First-principles data

In the lab, ScS (Fm-3m) shows a volume of 17.23 Å³/atom (diffraction). At the GGA-PBE level, rock salt ScS shows a volume of 17.8 Å³/atom.